1. Hf$_{2}$ZrN [Cmmm]: DFT-PBEsol heat of formation -1.1 eV atom⁻¹
2. Y$_{6}$ZnCdN$_{2}$ [P4/mmm], superlattice with 1/1 periodicity: PET-OMat-S (machine-learned potential) modulus of rigidity (Hill average) 39.88 GPa, Young's modulus (Voigt–Reuss–Hill average) 100.5 GPa, elastic modulus C$_{11}$ 116.7 GPa, elastic modulus C$_{12}$ 39.82 GPa, elastic modulus C$_{13}$ 50.65 GPa, elastic modulus C$_{33}$ 110.4 GPa
3. Ba$_{2}$H$_{2}$O$_{2}$BrCl [P3m1], superlattice with 2/2 periodicity: optPBE-vdW heat of formation -2.3 eV atom⁻¹
4. SmScP$_{2}$ [R$\bar{3}$m]: PET-OMat-S (machine-learned potential) volume 22 Å³/atom
5. Fe$_{3}$CuBi$_{2}$Sb$_{2}$Te$_{4}$ [Pm], superlattice with 1/1 periodicity: DFT-PBEsol (remark: not the ground state) heat of formation 0.3 eV atom⁻¹
6. Na$_{2}$RhSbSe$_{4}$ [P2/m], superlattice with 1/1 periodicity: DFT-PBEsol volume 23 Å³/atom
7. LaNiSnN [P4/nmm]: hybrid DFT (HSE06) density of states within about 0.4 eV of the Fermi energy 0.301 states/eV per atom
8. SnPbSb2O4ICl [Amm2], 1 + 1 superlattice: DFT-PBEsol (remark: doubtful: it relaxed to a cell whose proportions differ from the given one's by over 8%) heat of formation -1.2 eV atom⁻¹
9. AgScS$_{2}$ [I$\bar{4}$2d]: DFT (r2SCAN) heat of formation -1.3 eV atom⁻¹
10. Ni3Sn [P63/mmc]: DFT-PBEsol heat of formation -0.2 eV atom⁻¹; vs expt.: formation enthalpy = -99.6 kJ/mol, or -0.258 eV/atom (LT, 298 K, nominal composition Ni0.74Sn0.26, tin solution calorimetry)
11. Ti$_{2}$FeRh [Fm$\bar{3}$m]: MACE-MPA-0 (machine-learned potential) polycrystalline Poisson's ratio ν (Hill average) 0.336, longitudinal acoustic velocity (polycrystalline average) 5.872 km s⁻¹, transverse wave speed c$_{T}$ in a polycrystalline solid 2.916 km s⁻¹, Debye temperature from elastic wave velocities 403.1 K
12. PdAg2Au2 [Pmmm], 1 + 1 superlattice: EAM (force field) modulus of rigidity (Hill average) 36.39 GPa, Young's modulus (Voigt–Reuss–Hill average) 100.9 GPa, polycrystalline Poisson's ratio ν (Hill average) 0.386, longitudinal acoustic velocity (polycrystalline average) 3.668 km s⁻¹, transverse wave speed c$_{T}$ in a polycrystalline solid 1.582 km s⁻¹, Debye temperature from elastic wave velocities 209.6 K
13. α-W: DFT (LDA) compression modulus 337 GPa; vs expt.: bulk modulus = 308 GPa (bcc)
14. hcp Nb: r2SCAN+rVV10 volume 18 Å³/atom; vs expt.: Nb (Im-3m): volume = 18.56 Å³/atom (diffraction)
15. Co$_{2}$ZrSiGe [Cmme], superlattice with 2/2 periodicity: MACE-MPA-0 (machine-learned potential) compression modulus 188 GPa
16. Hf2Sc2IrNi2Zn [R3m], 4 + 4 superlattice: MACE-MPA-0 (machine-learned potential) heat of formation -0.6 eV atom⁻¹
17. Hf$_{2}$NiCu$_{3}$Al$_{2}$ [P3m1]: DFT (r2SCAN) heat of formation -0.4 eV atom⁻¹
18. LaFeO3 [Pm-3m]: WC density of states within about 0.4 eV of the Fermi energy 0.524 states/eV per atom, spin polarisation near the Fermi level -66.03 %, maximum spin magnetic moment on a single atom 2.335 Bohr magnetons; vs expt.: LaFeO3 (orthorhombic perovskite, Pnma): ordered moment = 4.6 μB (for Fe)
19. BaSrO$_{2}$ [P$\bar{6}$m2], superlattice with 1/1 periodicity: hybrid DFT (HSE06) calculated density 5.734 g/cm3, mean distance to the closest neighbouring atom 2.631 Å, a-axis lattice constant 3.661 Å, c 6.410 Å, mean separation ⟨d⟩ between barium and its 6 closest neighbors 2.697 Å, mean separation ⟨d⟩ between strontium and its 6 closest neighbors 2.609 Å
20. In3GaTeSeS2 [Pm], 1 + 1 superlattice: MS0 m$_{h}$* (harmonic average over directions) 0.473 mₑ
21. Au$_{4}$CuIn [Cmmm]: mBEEF density of states within about 0.4 eV of the Fermi energy 0.284 states/eV per atom
22. Pb$_{5}$SnSe$_{6}$ [P4/mmm]: DFT (r2SCAN) volume 29 Å³/atom
23. SrFeCoP$_{2}$ [I$\bar{4}$m2]: DFT-PBEsol heat of formation -0.9 eV atom⁻¹
24. In3Ga3P4As2 [C222], 2 + 2 superlattice: MS2 (remark: doubtful: it includes the strain energy of another functional's geometry) heat of formation -0.3 eV atom⁻¹
25. Hf$_{2}$Ti$_{2}$In$_{2}$AlGa [Pmm2], superlattice with 2/2 periodicity: HSE12s+SOC volume 19 Å³/atom
26. Ca$_{2}$Cu$_{2}$BiSb [P$\bar{4}$m2], superlattice with 2/2 periodicity: DFT (r2SCAN) density of states within about 0.4 eV of the Fermi energy 0.051 states/eV per atom
27. Pd$_{2}$NiPtSi$_{2}$ [Pmm2], superlattice with 3/3 periodicity: r2SCAN+rVV10 density of states within about 0.4 eV of the Fermi energy 0.198 states/eV per atom
28. RbZnAs [P6$_{3}$/mmc]: HSEsol volume 28 Å³/atom
29. MgSnSi$_{2}$O$_{6}$, 2D form, bilayer, parallel stacking, Sn over Si: HSE12 theoretical electronic band gap 3.8 eV
30. CrMoCN [P$\bar{3}$m1]: DFT-PBEsol density of states within about 0.4 eV of the Fermi energy 0.399 states/eV per atom
31. Zr4Co3Ga [P4/mmm]: SOGGA11 density of states within about 0.4 eV of the Fermi energy 1.008 states/eV per atom, spin polarisation near the Fermi level -2.35 %, maximum spin magnetic moment on a single atom 0.691 Bohr magnetons
32. TaW$_{3}$ [Immm]: EAM (force field) volume 16 Å³/atom